Compound	Space group	System	Functional	Remark	Result	measured
BaCaAl2O5	Cm	-	HSE	-	onset energy of strong light absorption (abs. coeff. 10/μm) 5.499 eV; reflectivity R(λ = 589 nm) 9.824 %; real refractive index (589 nm) 1.913; optical constant k at λ = 589 nm 0.000; real refractive index (193 nm) 2.166; optical constant k at λ = 193 nm 0.206	-
BiOF	P3m1	-	rev-vdW-DF2	-	onset energy of strong light absorption (abs. coeff. 10/μm) 2.584 eV; reflectivity R(λ = 589 nm) 20.10 %; real refractive index (589 nm) 2.625; optical constant k at λ = 589 nm 0.000; real refractive index (193 nm) 2.127; optical constant k at λ = 193 nm 1.231	BiOF (zavaritskite, P4/nmm): refractive index 2.213 (at 589 nm)
Li2CuSbS4	Pc	-	Hartree-Fock	-	onset energy of strong light absorption (abs. coeff. 10/μm) 9.127 eV; reflectivity R(λ = 589 nm) 8.536 %; real refractive index (589 nm) 1.825; optical constant k at λ = 589 nm 0.000; real refractive index (193 nm) 2.000; optical constant k at λ = 193 nm 0.000	-
RbICl6	R-3m	-	GGA-PBEsol	-	onset energy of strong light absorption (abs. coeff. 10/μm) 2.039 eV; real refractive index (589 nm) 3.654; real refractive index (193 nm) 1.266; optical constant k at λ = 193 nm 0.000	-
Y2ScInO6	R-3	-	GW (G0W0@HSE06)	-	onset energy of strong light absorption (abs. coeff. 10/μm) 6.806 eV; reflectivity R(λ = 589 nm) 10.03 %; real refractive index (589 nm) 1.927; optical constant k at λ = 589 nm 0.000; real refractive index (193 nm) 2.527; optical constant k at λ = 193 nm 0.022	-
ordered Li4Sn0.5Ge0.5O4	Amm2	-	HSE	-	onset energy of strong light absorption (abs. coeff. 10/μm) 5.513 eV; reflectivity R(λ = 589 nm) 6.637 %; real refractive index (589 nm) 1.694; optical constant k at λ = 589 nm 0.000; real refractive index (193 nm) 1.922; optical constant k at λ = 193 nm 0.385	-
ordered Mg0.5Zn0.5GaAlO4	Imm2	ε_biax = -1.5% in the (001) plane	r²SCAN+D4	-	onset energy of strong light absorption (abs. coeff. 10/μm) 5.532 eV; reflectivity R(λ = 589 nm) 8.370 %; real refractive index (589 nm) 1.814; optical constant k at λ = 589 nm 0.000; real refractive index (193 nm) 2.035; optical constant k at λ = 193 nm 0.250	-
Al3GaP4S12Se4	P1	-	GGA-PBEsol	-	onset energy of strong light absorption (abs. coeff. 10/μm) 3.072 eV; reflectivity R(λ = 589 nm) 23.85 %; real refractive index (589 nm) 2.909; optical constant k at λ = 589 nm 0.003; real refractive index (193 nm) 1.975; optical constant k at λ = 193 nm 1.876	-
Ca5Bi2O2	P4/mmm	+3.6% biaxial strain in the (001) plane, other dimensions held	GGA-PBEsol	-	onset energy of strong light absorption (abs. coeff. 10/μm) 1.472 eV; reflectivity R(λ = 589 nm) 32.95 %; real refractive index (589 nm) 3.259; optical constant k at λ = 589 nm 1.142; real refractive index (193 nm) 1.046; optical constant k at λ = 193 nm 1.527	-
Zr2N2Te	Immm	ε_biax = +1% in the (001) plane	GGA-PBEsol	-	onset energy of strong light absorption (abs. coeff. 10/μm) 2.220 eV; reflectivity R(λ = 589 nm) 37.92 %; real refractive index (589 nm) 4.180; optical constant k at λ = 589 nm 0.316; real refractive index (193 nm) 2.192; optical constant k at λ = 193 nm 1.764	-
Li2YLuS4	I-4m2	-	GGA-PBEsol	-	onset energy of strong light absorption (abs. coeff. 10/μm) 2.879 eV; reflectivity R(λ = 589 nm) 23.99 %; real refractive index (589 nm) 2.920; optical constant k at λ = 589 nm 0.000; real refractive index (193 nm) 2.502; optical constant k at λ = 193 nm 1.572	-
BeMg2SeTe2	Imm2	ε_biax = -1.2% in the (010) plane	HSE	-	onset energy of strong light absorption (abs. coeff. 10/μm) 4.330 eV; reflectivity R(λ = 589 nm) 17.46 %; real refractive index (589 nm) 2.436; optical constant k at λ = 589 nm 0.000; real refractive index (193 nm) 2.467; optical constant k at λ = 193 nm 2.481	-
ordered Cs0.5K0.5CaSb	P4mm	-	HSE	-	onset energy of strong light absorption (abs. coeff. 10/μm) 2.640 eV; reflectivity R(λ = 589 nm) 23.24 %; real refractive index (589 nm) 2.861; optical constant k at λ = 589 nm 0.001; real refractive index (193 nm) 0.825; optical constant k at λ = 193 nm 1.196	-
ordered In0.6Al0.4P0.2Sb0.8	C2	-	sX-LDA	-	onset energy of strong light absorption (abs. coeff. 10/μm) 1.721 eV; reflectivity R(λ = 589 nm) 44.23 %; real refractive index (589 nm) 4.298; optical constant k at λ = 589 nm 1.661; real refractive index (193 nm) 0.831; optical constant k at λ = 193 nm 2.144	-
YInS3	Cmc2_1	-	HSE06+D3(BJ)	-	onset energy of strong light absorption (abs. coeff. 10/μm) 3.863 eV; reflectivity R(λ = 589 nm) 17.55 %; real refractive index (589 nm) 2.442; optical constant k at λ = 589 nm 0.000; real refractive index (193 nm) 2.206; optical constant k at λ = 193 nm 1.383	-
MgP2O6	C2/m	-	r²SCAN	-	onset energy of strong light absorption (abs. coeff. 10/μm) 7.602 eV; reflectivity R(λ = 589 nm) 6.039 %; real refractive index (589 nm) 1.652; optical constant k at λ = 589 nm 0.000; real refractive index (193 nm) 1.873; optical constant k at λ = 193 nm 0.046	MgP2O6 (amorphous): refractive index 1.4974 (at 546.1 nm)
γ-Ge3N4	Fd-3m	-1.6% biaxial strain in the (110) plane	mBJ	-	onset energy of strong light absorption (abs. coeff. 10/μm) 5.417 eV; reflectivity R(λ = 589 nm) 15.58 %; real refractive index (589 nm) 2.304; optical constant k at λ = 589 nm 0.000; real refractive index (193 nm) 2.959; optical constant k at λ = 193 nm 0.503	unstrained Ge3N4 (Fd-3m): refractive index 2.4 (Brillouin scattering combined with laser ultrasonics)
MgZnSi2O6	P3m1	-	HSE	-	onset energy of strong light absorption (abs. coeff. 10/μm) 4.840 eV; reflectivity R(λ = 589 nm) 9.017 %; real refractive index (589 nm) 1.858; optical constant k at λ = 589 nm 0.000; real refractive index (193 nm) 1.896; optical constant k at λ = 193 nm 0.415	-
BeO	P4_2/mnm	biaxially strained by +3% in the (100) plane, cell otherwise fixed	GGA-PBEsol	-	onset energy of strong light absorption (abs. coeff. 10/μm) 7.264 eV; reflectivity R(λ = 589 nm) 7.614 %; real refractive index (589 nm) 1.762; optical constant k at λ = 589 nm 0.000; real refractive index (193 nm) 2.022; optical constant k at λ = 193 nm 0.003	unstrained BeO (hexagonal, P63mc): refractive index 1.719 (293 K)
TiS2O6	P-3m1	-	DD-RSH-CAM	-	onset energy of strong light absorption (abs. coeff. 10/μm) 5.080 eV; reflectivity R(λ = 589 nm) 10.56 %; real refractive index (589 nm) 1.963; optical constant k at λ = 589 nm 0.000; real refractive index (193 nm) 2.736; optical constant k at λ = 193 nm 0.959	-
MgGa2Te4	P-42m	-	HSEsol	-	onset energy of strong light absorption (abs. coeff. 10/μm) 2.427 eV; reflectivity R(λ = 589 nm) 27.90 %; real refractive index (589 nm) 3.210; optical constant k at λ = 589 nm 0.293; real refractive index (193 nm) 1.857; optical constant k at λ = 193 nm 2.430	-
LaSF	P4/nmm	-	r²SCAN	-	onset energy of strong light absorption (abs. coeff. 10/μm) 3.795 eV; reflectivity R(λ = 589 nm) 18.10 %; real refractive index (589 nm) 2.481; optical constant k at λ = 589 nm 0.004; real refractive index (193 nm) 2.812; optical constant k at λ = 193 nm 1.369	refractive index 2.06 (at 589 nm, middle principal value)
cinnabar-type HgSe	P3221	+3.6% shear strain between [11-20] and [1-100]	rev-vdW-DF2	-	onset energy of strong light absorption (abs. coeff. 10/μm) 1.735 eV; reflectivity R(λ = 589 nm) 48.97 %; real refractive index (589 nm) 4.873; optical constant k at λ = 589 nm 1.925; real refractive index (193 nm) 1.190; optical constant k at λ = 193 nm 1.519	unstrained HgSe (F-43m): refractive index 3.46 (at 589 nm)
Ge2TeS3	C2	-	HSE	-	onset energy of strong light absorption (abs. coeff. 10/μm) 3.200 eV; reflectivity R(λ = 589 nm) 19.71 %; real refractive index (589 nm) 2.597; optical constant k at λ = 589 nm 0.000; real refractive index (193 nm) 2.046; optical constant k at λ = 193 nm 1.779	-
In2PbZrO6	R3	keeping the Sc2PbZrO6 lattice	QSGW	-	onset energy of strong light absorption (abs. coeff. 10/μm) 5.128 eV; reflectivity R(λ = 589 nm) 12.52 %; real refractive index (589 nm) 2.095; optical constant k at λ = 589 nm 0.000; real refractive index (193 nm) 2.500; optical constant k at λ = 193 nm 0.541	-
cubic perovskite TlCdF3	-	-	DD-PBE0	-	onset energy of strong light absorption (abs. coeff. 10/μm) 6.894 eV; reflectivity R(λ = 589 nm) 5.960 %; real refractive index (589 nm) 1.646; optical constant k at λ = 589 nm 0.000; real refractive index (193 nm) 2.018; optical constant k at λ = 193 nm 0.000	-
Ca3NiMnO6	R-3c	ε_biax = -1.2% in the (11-20) plane	r²SCAN	not the ground state	onset energy of strong light absorption (abs. coeff. 10/μm) 3.288 eV; reflectivity R(λ = 589 nm) 17.47 %; real refractive index (589 nm) 2.436; optical constant k at λ = 589 nm 0.004; real refractive index (193 nm) 2.014; optical constant k at λ = 193 nm 0.842	-
ordered KAlSe1.5S0.5	Pm	keeping the Rb2Al2Se3S lattice	GGA-PBEsol	-	onset energy of strong light absorption (abs. coeff. 10/μm) 3.774 eV; reflectivity R(λ = 589 nm) 13.59 %; real refractive index (589 nm) 2.168; optical constant k at λ = 589 nm 0.000; real refractive index (193 nm) 1.995; optical constant k at λ = 193 nm 1.824	-
NaCuSe	Cmme	biaxially strained by +2% in the (001) plane, cell otherwise fixed	HSE	-	onset energy of strong light absorption (abs. coeff. 10/μm) 4.020 eV; reflectivity R(λ = 589 nm) 15.08 %; real refractive index (589 nm) 2.270; optical constant k at λ = 589 nm 0.000; real refractive index (193 nm) 1.932; optical constant k at λ = 193 nm 1.580	-
ordered PbS0.25Se0.5Te0.25	F222	-	mBJ	-	onset energy of strong light absorption (abs. coeff. 10/μm) 1.828 eV; reflectivity R(λ = 589 nm) 49.98 %; real refractive index (589 nm) 5.516; real refractive index (193 nm) 0.852; optical constant k at λ = 193 nm 1.300	-
Rb4NaLiB2P4	Cm	on the lattice of K4NaLiB2P4	GGA-PBEsol	-	onset energy of strong light absorption (abs. coeff. 10/μm) 2.204 eV; reflectivity R(λ = 589 nm) 29.91 %; real refractive index (589 nm) 3.400; optical constant k at λ = 589 nm 0.209; real refractive index (193 nm) 1.704; optical constant k at λ = 193 nm 1.479	-
Al4B2N2As3P	P1	-	B1WC	-	onset energy of strong light absorption (abs. coeff. 10/μm) 3.177 eV; reflectivity R(λ = 589 nm) 26.30 %; real refractive index (589 nm) 3.104; optical constant k at λ = 589 nm 0.049; real refractive index (193 nm) 2.611; optical constant k at λ = 193 nm 2.631	-